First-principles data

[PBEsol] MgCdSSe (P3m1), (0001) plane strained biaxially by -0.5%: calculated min. direct gap = 1.354 eV
[revPBE0] LiNO2 (Imm2): calculated min. direct gap = 5.196 eV
[HSE06] Mg2Cd2HgSeTe4 (Cm), (010) plane strained biaxially by -3%: calculated min. direct gap = 1.514 eV, strain energy per atom = 12.39 meV/atom, mean biaxial stress (tension positive) = -1.970 GPa
[HSE06+D3(BJ)] GaTe (R-3m), -0.75% uniaxial strain along [11-20]: calculated min. direct gap = 1.327 eV, strain energy per atom = 0.419 meV/atom, axial stress under uniaxial loading (tensile positive) = -0.600 GPa [expt.: GaTe (P63/mmc): smallest direct gap 1.45 eV (film, optical transmission)]
[HSE06] PbSnO3 (R-3), in the CdSnO3 lattice: calculated min. direct gap = 3.394 eV [expt.: unstrained PbSnO3 (Fd-3m): band gap 2.8 eV (powder, UV-vis diffuse reflectance)]
[HSE06] In3P2As (P63mc): calculated min. direct gap = 1.007 eV, harmonic mean of the directional hole effective masses = 0.172 m0
[HSE06] Na2YGaS4 (I-4): calculated min. direct gap = 4.153 eV
[HSE06] SrTlO6I (P312): calculated min. direct gap = 3.307 eV
[PBEsol] FeSi-type OsSi: calculated min. direct gap = 0.573 eV [expt.: band gap 0.34 eV (cubic)]
[revTPSS] MgSe (R3m), uniaxial strain ε = +1% along [1-100]: calculated min. direct gap = 2.854 eV [expt.: unstrained MgSe (zincblende, F-43m): band gap 4.0 eV]
[HSE06] In6WO12 (R-3), (0001) plane strained biaxially by +1.5%: calculated min. direct gap = 3.661 eV
[HSE06] chalcopyrite LiInTe2 (I-42d), +0.8% biaxial strain in the (110) plane: calculated min. direct gap = 2.240 eV [expt.: unstrained LiInTe2 (tetragonal, I-42d): band gap 1.5 eV (direct)]
[LDA] CsLaSeTe (R3m): calculated min. direct gap = 2.028 eV
[HSE06] brookite (TiO2), sheared by +2.25% between the [100] and [001] axes: calculated min. direct gap = 3.910 eV, strain energy per atom = 1.845 meV/atom, shear stress σ_s = 2.524 GPa [expt.: unstrained TiO2 (brookite, Pbca): band gap 3.23 eV]
[MS-B86bl] RaSrSTe (R3m): calculated min. direct gap = 2.590 eV
[PBEsol+D4] rock-salt ZnO, uniaxial strain ε = -1.5% along [111]: calculated min. direct gap = 2.364 eV [expt.: unstrained ZnO (P63mc): band gap 3.2 eV (300 K)]
[evGW@r2SCAN] In5AlN6 (P31m): calculated min. direct gap = 0.818 eV
[HSE06] LuInN2 (I41/amd): calculated min. direct gap = 2.238 eV
[PBEsol] geikielite (MgTiO3) (R-3), uniaxial strain ε = -1.2% along [1-100]: calculated min. direct gap = 3.627 eV [expt.: unstrained MgTiO3 (geikielite, R-3): band gap 3.7 eV]
[PBEsol] InAlPAs (Pmc21), in the InAlPSb lattice: calculated min. direct gap = 0.396 eV
[HSE06] CdZn6S7 (R3m): calculated min. direct gap = 2.759 eV
[DD-PBE0] Cd5HgZn2S8 (P3m1): calculated min. direct gap = 1.863 eV
[B3PW91] Hg3Zn2Te5 (I-4m2): calculated min. direct gap = 0.901 eV
[ωB97X] Ba2Y2O5 (C2/m), uniaxial strain ε = -4.5% along [100]: calculated min. direct gap = 9.209 eV